Computed values

LiCuO (I4/mmm) | PBE | volume 11.7 A^3/atom [experimental value: volume = 11.50 Å³/atom (diffraction)]